{"compound": "La2YBiO4Te2", "space_group": "Amm2", "method": "HSE", "calculated smallest direct gap [eV]": 2.063}
{"compound": "BaTi2O5", "space_group": "#62", "system": "uniaxially strained by -0.8% along [010]", "method": "B1WC", "calculated smallest direct gap [eV]": 4.528}
{"compound": "MgHg2STe2", "space_group": "Cm", "system": "at 1.5 GPa", "method": "RS-DDH", "calculated smallest direct gap [eV]": 0.854}
{"compound": "Pb2CdBeS4", "space_group": "#156", "system": "keeping the Pb2CdBeSe4 lattice", "method": "r²SCANh", "calculated smallest direct gap [eV]": 1.954}
{"compound": "MgMo5S8", "space_group": "#216", "system": "keeping the MgMo5Se8 lattice", "method": "HSE", "calculated smallest direct gap [eV]": 0.834}
{"compound": "Tl3SeO4F", "space_group": "#140", "method": "LDA", "calculated smallest direct gap [eV]": 2.496}
{"compound": "Sc3InAlN5", "space_group": "#160", "method": "r²SCAN", "calculated smallest direct gap [eV]": 2.051}
{"compound": "PX-phase PbTiO3", "method": "r²SCAN", "calculated smallest direct gap [eV]": 2.617}
{"compound": "CaC2-II", "method": "HSE", "calculated smallest direct gap [eV]": 4.002}
{"compound": "C7H5NS5", "space_group": "#2", "method": "LDA", "remark": "doubtful: the cells may differ in a second way, such as a distortion that only some of them made, so their differences needn't come from the stated change", "calculated smallest direct gap [eV]": 1.095}
{"compound": "Ba2GaO3Br", "space_group": "P4/nmm", "system": "on the lattice of Ba2InO3Br", "method": "HSE", "calculated smallest direct gap [eV]": 2.908}
{"compound": "Cd2AlIn3S8", "space_group": "#166", "method": "HSE", "calculated smallest direct gap [eV]": 2.546}
{"compound": "RbMg4Sb3", "space_group": "#123", "system": "uniaxially strained by -1% along [001]", "method": "AM05", "calculated smallest direct gap [eV]": 1.000}
{"compound": "RbYbSe2", "space_group": "#194", "method": "ωB97X", "remark": "4f levels left out", "calculated smallest direct gap [eV]": 7.728}
{"compound": "Cs2LiRhF6", "space_group": "#164", "system": "uniaxially strained by -2% along [11-20]", "method": "HSE", "calculated smallest direct gap [eV]": 4.801}
{"compound": "CH4N2Te", "space_group": "Pnma", "method": "GW (G₀W₀@HSE06)", "calculated smallest direct gap [eV]": 5.142}
{"compound": "Ag2Ge4O9", "space_group": "#29", "method": "HSE", "calculated smallest direct gap [eV]": 2.190}
{"compound": "RbSrSb", "space_group": "#194", "method": "PBEsol+D3", "calculated smallest direct gap [eV]": 0.638}
{"compound": "K2CdSiS4", "space_group": "I-42m", "system": "on the lattice of Ag2CdSiS4", "method": "LDA", "calculated smallest direct gap [eV]": 2.138}
{"compound": "GeI2", "space_group": "#186", "system": "keeping the GeAt2 lattice", "method": "EV93", "calculated smallest direct gap [eV]": 2.341, "measured": "unstrained GeI2 (P-3m1): band gap 2.59 eV (optical measurement)"}
{"compound": "In4Al2P5As", "space_group": "P3m1", "method": "GW (G₀W₀@r²SCAN)", "calculated smallest direct gap [eV]": 1.572}
{"compound": "SrSc2TiO6", "space_group": "#123", "method": "GGA-PBEsol", "calculated smallest direct gap [eV]": 0.257}
{"compound": "KTlIn2Cl4", "space_group": "P2/m", "method": "GGA-PBEsol", "calculated smallest direct gap [eV]": 1.731}
{"compound": "SrMgZnF6", "space_group": "P312", "system": "-1% biaxial strain in the (0001) plane", "method": "r²SCAN", "calculated smallest direct gap [eV]": 6.170}
{"compound": "Ga6P2AsSb3", "space_group": "#156", "system": "+1% (0001) biaxial strain", "method": "HSE", "calculated smallest direct gap [eV]": 0.256, "energy relative to the unstrained cell [meV/atom]": 2.055, "mean in-plane stress, positive in tension [GPa]": 1.437}
{"compound": "Sn5SiN8", "space_group": "#166", "system": "keeping the Sn5GeN8 lattice", "method": "GLLB-SC", "calculated smallest direct gap [eV]": 1.148}
{"compound": "LiAgScAlS4", "space_group": "I-4", "system": "on the lattice of LiAgAlGaS4", "method": "GGA-PBEsol", "calculated smallest direct gap [eV]": 2.497}
{"compound": "Pb3HgSSe3", "space_group": "Pm", "system": "on the lattice of Cd3HgSSe3", "method": "HSE", "calculated smallest direct gap [eV]": 1.025, "median energy of the optical transitions [eV]": 3.987}
{"compound": "ScGaAlN3", "space_group": "P3m1", "system": "+5.4% shear strain between [0001] and [11-20]", "method": "GW (G₀W₀@PBE)", "calculated smallest direct gap [eV]": 3.127}
{"compound": "MgV2S4", "space_group": "#44", "system": "at p = 4 GPa", "method": "r²SCAN", "calculated smallest direct gap [eV]": 0.613}
{"compound": "C18H14N2S4", "space_group": "P21/c", "system": "-0.5% biaxial strain in the (100) plane", "method": "DD-r²SCANH", "calculated smallest direct gap [eV]": 4.048}
{"compound": "GaInPAs", "space_group": "#25", "method": "GW (G₀W₀@HSE06)", "calculated smallest direct gap [eV]": 1.361}